GaAl3B4N8 (Pmm2, orthorhombic) by LDA (remark: doubtful) → hole effective mass m_h* harmonically averaged over directions 0.822 m₀
zinc-blende titanium monoantimonide by PET-OMAD-S (machine-learned potential) → formation enthalpy 0.32 eV per atom; vs lab value: TiSb (P63/mmc): formation enthalpy -127 kJ/mol, or -0.656 eV per atom (give or take 0.025, at 298 K, by direct synthesis calorimetry)